GaRhLi₂ in F4̄3m was studied in DFT-PBE, where its electronic density of states near the Fermi level (within about 0.4 eV) equals 0.330 states/eV per atom. The (100) facet of ordered Sn₀.₅Ge₀.₅O₂ in P4̄2₁m (4.6 Å film) was studied in SevenNet-l3i5 (machine-learned potential), where its γ_surf equals 0.64 J/m^2. Within DFT-PBEsol, MgCd5O6 in P31m is found to have a ΔEf of -1.30 eV atom⁻¹. Within revPBE, the (101) facet of Mn₂CsP₂ in I4/mmm (3.6 Å film) is found to have an E_vac − EF of 3.53 eV. The neutral point defect Cr_S (next to 3 Cr) in CrMoS₄ in P6̄m2 (24-atom cell) was studied in r²SCAN+rVV10, where its net μ_spin per cell equals 14 Bohr magnetons and its largest on-site spin moment equals 4.147 Bohr magnetons. As measured, bulk NbYBa2O6 (Fm-3m) has a band gap of 3.8 eV (powder, diffuse reflectance). Within DFT-r2SCAN, the (110) facet of NbYBa₂O₆ in Fm3̄m (6.0 Å film) is found to have a calculated min. direct gap of 2.794 eV. The point defect Cd_Sn in cubic SnP (1 in 16) was studied in DFT-PBEsol, where its a equals 5.502 Å, its ⟨d⟩ from the doped site to its 6 NNs equals 2.757 Å and its volumetric strain based on volume per atom equals -0.706 %. The (110) facet of half-Heusler MnNiSb in F4̄3m (4.2 Å film) was studied in MACE-MPA-0 (machine-learned potential), where its γ_surf equals 1.06 J/m^2. Within LAK, a sheet of HfZrSn4S12 (remark: doubtful: it includes the strain energy of another functional's geometry) is found to have a ΔE_mix vs. isostructural 2D HfSn₂S₆ and 2D ZrSn₂S₆ of 0.064 meV atom⁻¹. Within PBEsol+D3(BJ), the neutral point defect V_Zn (site 5 of 5) in Zn₅MgO₆ in P3m1 (36-atom cell) (remark: doubtful: the moment doesn't fit the electron count, so bands are partly filled on this k-mesh) is found to have a net μ_spin per cell of 1.745 Bohr magnetons and a largest on-site spin moment of 0.380 Bohr magnetons. Hf4ZrSe10 in P-3m1 was studied in PET-OMat-S+D3(BJ) (machine-learned potential), where its elastic stiffness constant C44 equals 17.31 GPa and its ν (Hill average) equals 0.210. In experiments on ZrP (Fm-3m), a = 5.244 Å (α, NaCl type, may contain oxygen). Within DFT-r2SCAN, NaCl-type ZrP is found to have an a of 5.290 Å. Within HSE06@PBE, the point defect O_F (site 3 of 3) in ordered Cd₀.₂₅Mg₀.₇₅F₂ in C2/m (6.25% O) is found to have a calculated energy of the lowest unoccupied state relative to the highest occupied state of 3.757 eV, a net μ_spin per cell of 1 Bohr magnetons and a largest on-site spin moment of 0.517 Bohr magnetons. Within DFT-PBE, Al₄Ni₃CoMn₄Si₄ in P4̄3m is found to have a V/N of 11.4 Å3/atom. A nanosheet of Pt₃TeSSe₄ was studied in WC (remark: doubtful), where its ionization potential equals 5.65 eV. The neutral point defect V_Ca (4-fold site) in Ca₂AsCl in P3m1 (under +1.5% of biaxial strain in the (0001) plane (on the ordered crystal's own axes), 36-atom cell, from the pure elements) was studied in PET-OMat-S (machine-learned potential), where its defect formation enthalpy ΔHf equals 4.06 eV. Within rSCAN, NbTiSrBaO₆ in Pmmm (remark: doubtful: it includes the strain energy of another functional's geometry) is found to have a mixing energy relative to Sr₂TiNbO₆ and Ba₂TiNbO₆ in the P4/mmm structure of 2.291 meV atom⁻¹. Sb substituting for Sn in TiSn2Se6 in P-3m1 (1 in 8) was studied in PBE+D3(BJ), where its a equals 3.733 Å, its c-axis lattice parameter equals 18.00 Å, its ⟨d⟩ from the doped site to its 6 NNs equals 2.736 Å and its volumetric strain based on volume per atom equals 0.443 %. Ti₂Si₃C₅ in R3m was studied in revTPSS, where its calculated largest eigenvalue gap in the neighborhood of the Fermi level equals 1.112 eV and its calculated energy of the lowest unoccupied state relative to the highest occupied state equals 1.112 eV. Within DFT-PBEsol, the neutral point defect V_Ti in Ta₂NbTi₂C₅ in C2/m (30-atom cell, from the pure elements) (remark: doubtful: it includes the strain energy of another functional's geometry) is found to have a defect formation enthalpy ΔHf of 6.46 eV. Within PW91, NbBiY₂O₇ in Imma is found to have a ΔEf of -2.86 eV atom⁻¹. Within DFT-PBE, CoCd₃Se₂S₂ in Amm2 is found to have a calculated band gap of 0.27 eV. The (110) surface of GeSiO4 in C2221 (15.0 Å film) was studied in DFT-PBEsol, where its γ_surf equals 0.97 J/m^2. The (112̄0) facet of SnNiSb₂ in R3m (8.4 Å film) was studied in DFT-PBE, where its γ_surf equals 0.14 J/m^2.